First-principles data

When KAg3Se2 in #12 is calculated with r2SCAN+rVV10, the shear modulus is 13 GPa and the Young's modulus is 36 GPa.
Experimentally, CsAgBr2 (Cmcm) has a volume of 33.86 Å³/atom (diffraction). We ran optB86b-vdW on CsAgBr2 in #63 and found that its volume is 33.2 Å³ per atom.
We ran HSE06 on MgCuP in #216 and found that its calculated least direct gap is 1.77 eV.
When HfZrRe4 in P-3m1 is calculated with PBE, the density is 16.09 g/cm³, the energy above competing phases is 0 meV/atom, the cohesive energy is 7.70 eV/atom and the states at Fermi level is 0.82 per eV per atom.